DFT results

1. 3R-molybdenum(IV) sulfide [R3m]: GW (G₀W₀@PBE) computed smallest direct gap 2.284 eV
2. ordered Mg<sub>0.5</sub>Cd<sub>0.5</sub>Se<sub>0.25</sub>Te<sub>0.75</sub> [Fmm2], (001) in-plane biaxial strain of +1.6%: DFT (PBEsol) (remark: without LO-TO splitting) highest zone-center phonon 266 cm-1
3. ordered In<sub>0.25</sub>Sc<sub>0.5</sub>Al<sub>0.25</sub>N [P3m1]: optB88-vdW volume 13.9 Å³/atom
4. wurtzite aluminium nitride, (0001) in-plane biaxial strain of -0.75%: PET-MAD-S 1.6 (machine-learned potential) energy relative to the unstrained cell 1.587 meV/atom, mean in-plane stress, positive in tension -3.390 GPa
5. h-zirconium ruthenium phosphide: MACE-MPA-0 (machine-learned potential) volume 15.4 Å³/atom
6. delta-WN [P-6m2], +0.75% uniaxial strain along [11-20]: MACE-MPA-0 (machine-learned potential) lowest optical phonon at the zone centre (negative if imaginary) 464.2 cm⁻¹
7. PbWS2Se2 [P2/m]: rev-vdW-DF2 mean distance from the Pb site to its 6 nearest neighbours 2.948 Å
8. ZnSiPAs [R3m], (0001) in-plane biaxial strain of -1%: SevenNet-l3i5 (machine-learned potential) energy relative to the unstrained cell 1.307 meV/atom, mean in-plane stress, positive in tension -1.009 GPa
9. RhCu<sub>2</sub>Al<sub>3</sub> [Fmm2], pressure: 2.5 GPa: DFT (PBEsol) volume 13.6 Å³/atom
10. orthorhombic TbCo₂Ni₃ [Cmmm, #65]: PET-OMat-S (machine-learned potential) volume 13.6 Å³/atom
11. ordered Mg<sub>0.5</sub>Zn<sub>0.5</sub>O [P3m1], -1.5% strain applied along the [0001] axis: vdW-DF-C09 volume 11.9 Å³/atom
12. AuCu<sub>2</sub>I<sub>3</sub> [P3m1], -2.4% strain applied along the [11-20] axis: PET-OMat-S (machine-learned potential) energy relative to the unstrained cell 1.480 meV/atom, uniaxial stress, positive in tension -0.666 GPa
13. AlBN<sub>2</sub> [C2/m], pressure: 1.5 GPa: rev-vdW-DF2 lattice constant a 12.82 Å, lattice constant b 2.746 Å, lattice constant c 5.011 Å, density 2.631 g/cm³, mean distance to the nearest neighbour 1.535 Å, shortest distance from N to its first shell of neighbours 1.419 Å
14. LaPd<sub>2</sub>Sb<sub>2</sub> [P4/nmm], strained +2.25% in shear between [110] and [001]: DFT (PBE) (remark: doubtful: the cells may differ in a second way, such as a distortion that only some of them made, so their differences needn't come from the stated change) density of states within about 0.2 eV of the Fermi level 0.409 states/eV per atom, energy relative to the unstrained cell 0.285 meV/atom, shear stress 0.461 GPa
15. ScBiSb2S6, sheet: HSE06 hybrid DFT (remark: doubtful) electron affinity 4.88 eV
16. ordered SrHf<sub>0.5</sub>Ti<sub>0.5</sub>O<sub>3</sub> [Fm-3m], (111) in-plane biaxial strain of +2.4%: DFT (PBE) electron effective mass 0.65 m_e
17. ordered Cd<sub>0.5</sub>Zn<sub>0.5</sub>Se [P-4m2], (001) in-plane biaxial strain of +2%: r2SCAN meta-GGA computed smallest direct gap 1.302 eV [experiment: unstrained Cd0.5Zn0.5Se (alloy, F-43m): band gap 2.1 eV (experimental value quoted from Adachi's 2009 compilation)]
18. Heusler MnNi<sub>2</sub>Ge [Fm-3m]: DFT (PBEsol) (remark: without LO-TO splitting) highest zone-center phonon 248 cm-1
19. bismuth trichloride, nanosheet, fixed YCl<sub>3</sub> cell: HSEsol ionization potential 8.39 eV
20. ordered Ge<sub>0.25</sub>Si<sub>0.75</sub> [P-4m2]: DFT (PBEsol) elastic constant C33 145.9 GPa, elastic constant C44 71.58 GPa
21. TiCoAl<sub>2</sub> [I4/mmm]: WC density of states within about 0.2 eV of the Fermi level 0.803 states/eV per atom, mean Fermi velocity 1.966 10⁵ m/s, spin polarisation near the Fermi level 67.59 %, largest spin moment on one atom 0.715 μB
22. ZrS2, sheet, +4.8% uniaxial strain in its plane, at right angles to a shortest lattice vector: MACE-MPA-0 (machine-learned potential) lowest optical phonon at the zone centre (negative if imaginary) 134.8 cm⁻¹
23. SmRuSi [P4/nmm], +2.4% biaxial strain in the (001) plane: MACE-MPA-0 (machine-learned potential) energy relative to the unstrained cell 14.87 meV/atom, mean in-plane stress, positive in tension 4.890 GPa
24. Cd<sub>2</sub>MgS<sub>3</sub> [P3m1]: DFT (PBEsol) volume 24.0 Å³/atom
25. ordered Hf<sub>0.5</sub>Zr<sub>0.5</sub>Si<sub>2</sub> [Pmma]: PET-OMAD-S (machine-learned potential) volume 16.1 Å³/atom
26. Ag<sub>2</sub>Ta<sub>2</sub>P<sub>3</sub>Cl<sub>3</sub> [Amm2]: MACE-MPA-0 (machine-learned potential) bulk modulus 59 GPa
27. Si<sub>3</sub>Ge<sub>2</sub>Sn [P3m1], (0001) in-plane biaxial strain of -0.5%: WC computed band gap 0.16 eV
28. MnMoB2 [I-4m2]: DFT (PBEsol) density 7.811 g/cm³, mean distance to the nearest neighbour 2.014 Å, lattice constant a 3.035 Å, lattice constant c 15.93 Å, mean distance from the Mn site to its 7 nearest neighbours 2.172 Å
29. TiVO4 [R-3m]: BLYP magnetic moment 0.17 μB/atom
30. WC-type zirconium monosulfide [P-6m2]: DFT-LDA lowest optical phonon at the zone centre (negative if imaginary) 323.4 cm⁻¹
31. Sn<sub>2</sub>VS<sub>4</sub>Se<sub>2</sub>, nanosheet: HSE06 hybrid DFT magnetic moment 0.11 μB/atom
32. CaAl<sub>2</sub>ZrO<sub>6</sub> [R32], pressure: 1.5 GPa: DFT (PBEsol) lattice constant a 5.197 Å, lattice constant c 12.48 Å, density 4.800 g/cm³, mean distance to the nearest neighbour 1.928 Å, shortest distance from Al to its first shell of neighbours 1.848 Å, longest distance from Al to its first shell of neighbours 1.921 Å